Computed values

- tellurium [R-3], at 1.5 GPa: HSE06+D3 calculated bandgap 0.84 eV; vs expt.: Te (P3121) at ambient pressure: band gap = 0.33 eV
- MgAl2Se2Te2 [C2]: DFT (PBEsol) (remark: doubtful) hole effective mass (harmonic mean over directions) 0.376 mₑ
- chlorine [Cmce], at 6 GPa: PET-OMat-S+D3(BJ) (machine-learned potential) cell volume per atom 20.1 A^3/atom; vs expt.: Cl (Cmce) at ambient pressure: volume = 27.53 Å³/atom (22 K, diffraction)
- chromium diphosphide [P-6m2]: hybrid DFT (HSE06) cell volume per atom 13.8 A^3/atom